Simulation summary

compound; space group; system; lab value; theory; result
hafnium titanium oxide HfTi₃O₈; Cm; bismuth-on-titanium substitution (BiTi) (site 1 of 3), 1 in 9; -; hybrid DFT (HSE06); "calculated width of the largest electronic gap close to E_F 1.693 eV; calculated HOMO-LUMO gap 0.920 eV; net spin magnetization integrated over the cell 1 μ_B; largest on-site spin moment 0.127 μ_B"
B₂NP; Cm; -; -; mBJ; "calculated width of the largest electronic gap close to E_F 1.830 eV; calculated HOMO-LUMO gap 1.830 eV"
Bi2Sb2S3Te3; -; Hf substituting for Sb (site 1 of 2) in a sheet, 1 in 4; -; hybrid DFT (HSE06); "calculated width of the largest electronic gap close to E_F 1.101 eV; calculated HOMO-LUMO gap 0.000 eV"
TiPBr; -; neutral Br vacancy in a sheet, 36-atom cell; -; DFT (PBEsol); "calculated width of the largest electronic gap close to E_F 0.993 eV; calculated HOMO-LUMO gap 0.000 eV"
Al₄N₃P; Pm; neutral aluminum vacancy (VAl) (site 4 of 4), under +1.5% of biaxial strain in the (001) plane (on the ordered crystal's own axes), 32-atom cell; -; HSE03; "calculated width of the largest electronic gap close to E_F 0.670 eV; calculated HOMO-LUMO gap 0.484 eV; net spin magnetization integrated over the cell 1 μ_B; largest on-site spin moment 0.468 μ_B"
gallium aluminum oxide GaAl₃O₆; R3; germanium-on-gallium substitution (GeGa), 1 in 4; GaAl3O6 (alloy, R-3c): band gap = 7.88 eV (film, XPS energy-loss onset); DFT (PBEsol); "calculated width of the largest electronic gap close to E_F 3.233 eV; calculated HOMO-LUMO gap 0.049 eV"
CaB2H8; P42/m; Zn substituting for B, 12.5% Zn; -; HSE06@PBE; "calculated width of the largest electronic gap close to E_F 2.559 eV; calculated HOMO-LUMO gap 1.070 eV; net spin magnetization integrated over the cell 0.997 μ_B; largest on-site spin moment 0.106 μ_B"
dichromium pentafluoride; C2/c; -; -; DFT (PBEsol); "calculated width of the largest electronic gap close to E_F 0.298 eV; calculated HOMO-LUMO gap 0.298 eV"
W₂SeTe₃; P3m1; antimony-on-tellurium substitution (SbTe) (site 2 of 3), 1 in 12; -; r2SCAN+rVV10; "calculated width of the largest electronic gap close to E_F 0.658 eV; calculated HOMO-LUMO gap 0.000 eV"
hafnium zirconium oxide HfZr₃O₈; Amm2; neutral zirconium self-interstitial (Zrᵢ), 24-atom cell; -; HSE06@PBE; "calculated width of the largest electronic gap close to E_F 3.208 eV; calculated HOMO-LUMO gap 1.573 eV"
Zn₆Te₅Se; P31m; neutral tellurium vacancy (VTe) (site 1 of 2), 36-atom cell; -; HSE03; "calculated width of the largest electronic gap close to E_F 1.636 eV; calculated HOMO-LUMO gap 1.636 eV"
Zr₃SiO₈; Cmmm; neutral oxygen vacancy (VO) (next to 3 Zr), 24-atom cell; -; HSE06@PBE; "calculated width of the largest electronic gap close to E_F 2.190 eV; calculated HOMO-LUMO gap 1.088 eV"
GeSiO₄; C222₁; neutral fluorine interstitial defect (Fᵢ), 24-atom cell; -; DFT (PBE); "calculated width of the largest electronic gap close to E_F 3.514 eV; calculated HOMO-LUMO gap 0.409 eV"
scandium aluminum nitride ScAl₃N₄; P3m1; lead-on-aluminum substitution (PbAl) (site 1 of 3), 1 in 12; -; HSE03; "calculated width of the largest electronic gap close to E_F 1.995 eV; calculated HOMO-LUMO gap 0.000 eV"
tungsten molybdenum selenide WMoSe₄; P6̄m2; -; Mo0.5W0.5Se2 (monolayer, P63/mmc): optical gap = 1.57 eV (monolayer, 300 K, photoluminescence); PBE0; "calculated width of the largest electronic gap close to E_F 1.996 eV; calculated HOMO-LUMO gap 1.996 eV"
magnesium mercury fluoride MgHgF₄; Cmmm; under -0.8% of biaxial strain in the (100) plane ({110} on the underlying tetragonal axes); -; PBE0@PBE; "calculated width of the largest electronic gap close to E_F 4.936 eV; calculated HOMO-LUMO gap 4.936 eV"
1T-HfS2; P-3m1; Lu substituting for Hf, under +3% of biaxial strain in the (0001) plane, 1 in 9; undoped HfS2 (P-3m1): band gap = 1.96 eV; DFT (LDA); "calculated width of the largest electronic gap close to E_F 0.880 eV; calculated HOMO-LUMO gap 0.000 eV"
indium gallium aluminum arsenide In₃Ga₂AlAs₆; P3m1; neutral gallium self-interstitial (Gaᵢ), 36-atom cell; -; DFT (r2SCAN); "calculated width of the largest electronic gap close to E_F 0.362 eV; calculated HOMO-LUMO gap 0.000 eV"
gallium monotelluride; -; bismuth-on-tellurium substitution (BiTe) in a sheet, 1 in 18; -; rSCAN; "calculated width of the largest electronic gap close to E_F 1.288 eV; calculated HOMO-LUMO gap 0.206 eV"
GeBi₂Sb₂Te₇; P3m1; -; -; HSE06@PBE; "calculated width of the largest electronic gap close to E_F 0.457 eV; calculated HOMO-LUMO gap 0.457 eV"
TeSO₆; R3̄; neutral sulfur vacancy (VS), 32-atom cell; -; DFT (PBEsol); "calculated width of the largest electronic gap close to E_F 0.863 eV; calculated HOMO-LUMO gap 0.000 eV"
Ga2SeS; P-6m2; neutral F interstitial, 32-atom cell; -; PBE+D3; "calculated width of the largest electronic gap close to E_F 1.230 eV; calculated HOMO-LUMO gap 0.000 eV"
cubic Ca₃PCl₃; -; -; -; rSCAN; "calculated width of the largest electronic gap close to E_F 2.176 eV; calculated HOMO-LUMO gap 2.176 eV"
SnOS; P213; neutral S vacancy, 24-atom cell; -; vdW-DF2; "calculated width of the largest electronic gap close to E_F 0.202 eV; calculated HOMO-LUMO gap 0.202 eV"